Simulation summary

compound, space group, system, experiment, functional, result
Au1 Cu1 O4 Se1, "P1, No. 1", -, -, r²SCAN+rVV10, largest local moment 0.69 μ_B; unsigned degree of spin polarisation at EF 1 %; E(lowest non-FM order) − E(FM) -13 meV per magnetic atom
F6 K1 Na1 Ti1, "F-43m, No. 216", -, -, r2SCAN, theoretical density 2.66 g/cm³; E_compound − E_competing phases 11 meV atom⁻¹; E_coh 4.81 eV atom⁻¹
C2 Ca1 O6 Sn1, "P2_12_12, No. 18", -, -, r2SCAN, heat of formation -1.87 eV atom⁻¹
Ag1 Sc1 Se5 Zn3, "P3m1, No. 156", -, -, r²SCAN+rVV10, heat of formation -0.92 eV atom⁻¹
Bi1 In3, "R-3, No. 148", no spin, -, r²SCAN+rVV10, atomic volume 28.3 Å³/atom
Mo3 O5, "P-1, No. 2", -, -, HSE06, heat of formation -1.72 eV atom⁻¹
La2 O2 P2 Pt1, "P-42_1m, No. 113", no spin, -, r²SCAN+rVV10, theoretical density 7.02 g/cm³; E_coh 6.38 eV atom⁻¹
H3 Tc2 W2, "Pbam, No. 55", -, -, r2SCAN, magnetization M 0.00 μB/atom
NiAs-type FeSb, P63/mmc, -, -, r2SCAN, magnetization M 0.00 μB/atom
Pd5 Te1 V1, "P4/mmm, No. 123", -, -, r2SCAN, heat of formation -0.27 eV atom⁻¹
Ba3 S7 Zr2, "P4_2/mnm, No. 136", -, Young's modulus = 69 GPa (nanoindentation of a single crystal), r²SCAN+rVV10, modulus of elasticity in shear 24 GPa; Young modulus 65 GPa
Mn2IrPt, P4/mmm, -, -, r2SCAN, magnetization M 0.00 μB/atom
LaRhAuZn, Pmma, -, -, r²SCAN+rVV10, magnetization M 0.00 μB/atom
Ag1 Bi2 Rb1 Sn1, "P-3m1, No. 164", -, -, r²SCAN+rVV10, heat of formation -0.19 eV atom⁻¹
Gd1 Ir1 Si1, "P2_13, No. 198", -, -, r2SCAN, bulk modulus K 134 GPa
Nb1 S3 V1, "P2_1/m, No. 11", -, -, r²SCAN+rVV10, atomic volume 17.5 Å³/atom